Computed values

compound	space group	method	bulk elastic modulus [GPa]	measured
Cs3Na2CuAs2	P63/mmc	r²SCAN+rVV10	19	-
cobalt monosilicide (CoSi)	Pnma, #62	DFT-r2SCAN	194	CoSi (P213): bulk modulus 207 GPa
RbBa7Sc4Nb4O24	P-43m	DFT-r2SCAN	156	-
Cu₄F₅LiMg₅O₂₀S₅	P1̄, #2	DFT-r2SCAN	62	-